Simulation summary

- Pr$_{2}$Fe$_{2}$Co$_{3}$Cu$_{2}$ in R$\bar{3}$m, rhombohedral: DFT-PBE volume 16 Å³/atom
- Pb$_{2}$CGe in P6$_{3}$mc, hexagonal, +1.2% [1$\bar{1}$00] uniaxial strain: MACE-MPA-0 (machine-learned potential) volume 25 Å³/atom
- Cs$_{2}$Zn$_{3}$ZrF$_{12}$ in R$\bar{3}$m, rhombohedral, (0001) biaxial strain, ε = +3.6%: SevenNet-l3i5 (machine-learned potential) volume 19 Å³/atom
- TiMo in R$\bar{3}$m, rhombohedral: DFT-PBEsol volume 16 Å³/atom
- Sn$_{8}$STe$_{7}$ in Pmmm, orthorhombic: PET-OMat-S (machine-learned potential) volume 32 Å³/atom
- NbAs in I4$_{1}$md, tetragonal: DFT-PBE volume 18 Å³/atom; vs observed: volume 17.39 Å³/atom (diffraction)
- RuIrNiSi6 in P3m1: DFT-PBE volume 15 Å³/atom
- CdMn$_{3}$Se$_{4}$ in P3m1, trigonal, (0001) biaxial strain, ε = +0.8%: DFT-PBE volume 27 Å³/atom
- Zn$_{2}$SSe in P3m1, trigonal, P3m1 ordered phase, 25% dissimilar pairs: PET-OMat-S (machine-learned potential) volume 22 Å³/atom
- BaFeO$_{3}$ in Pm$\bar{3}$m, cubic: DFT-PBE volume 12 Å³/atom; vs observed: BaFeO3 (R3m): volume 13.08 Å³/atom (293 K, diffraction)
- CdS$_{5}$ in Pmn2$_{1}$, orthorhombic: PBE+D3(BJ) volume 28 Å³/atom
- Ca$_{2}$Ge in Pnma, orthorhombic, (001) biaxial strain, ε = -0.5%: DFT-r2SCAN volume 28 Å³/atom; vs observed: unstrained Ca2Ge (P63mc): volume 31.39 Å³/atom (diffraction)
- monoclinic WO$_{3}$ in P2$_{1}$/c, monoclinic, (001) biaxial strain, ε = -1%: CHGNet 0.3.0 (machine-learned potential) (remark: doubtful) volume 14 Å³/atom; vs observed: unstrained WO3 (P21/c): volume 13.24 Å³/atom (diffraction)
- Ti$_{5}$NbN$_{6}$ in P$\bar{3}$m1, trigonal, +1.5% [1$\bar{1}$00] uniaxial strain: SevenNet-0 (machine-learned potential) volume 10 Å³/atom
- Co$_{3}$Ni$_{2}$Si$_{10}$ in C2/m, monoclinic, (001) biaxial strain, ε = -2.4%: DFT-PBE volume 13 Å³/atom
- In$_{4}$Sb$_{3}$P in P$\bar{4}$3m, cubic: r2SCAN+D3(BJ) volume 32 Å³/atom
- Cd$_{4}$SSe$_{2}$Te in P3m1, trigonal, P3m1 ordered phase, 20% dissimilar pairs: PET-MAD-S 1.6 (machine-learned potential) volume 29 Å³/atom
- HgGa$_{5}$ in P$\bar{6}$m2, hexagonal: revTPSS volume 19 Å³/atom
- YCl in R-3m: rev-vdW-DF2 volume 27 Å³/atom
- Pd$_{3}$Ru$_{2}$PtSi$_{3}$ in Amm2, orthorhombic, (001) biaxial strain, ε = +2%: DFT-PBEsol volume 14 Å³/atom
- Nb$_{4}$BPTe$_{2}$ in P$\bar{3}$m1, trigonal, (0001) biaxial strain, ε = -1.5%: DFT-PBE volume 18 Å³/atom
- LiLaTi$_{2}$O$_{6}$ in I$\bar{4}$2m, tetragonal, at 3 GPa: DFT-PBEsol volume 11 Å³/atom
- EuNi$_{4}$B in P6/mmm, hexagonal: PBE+U volume 13 Å³/atom
- Hg$_{3}$Zn$_{3}$STe$_{5}$ in P3m1, trigonal: Stillinger-Weber (force field) volume 29 Å³/atom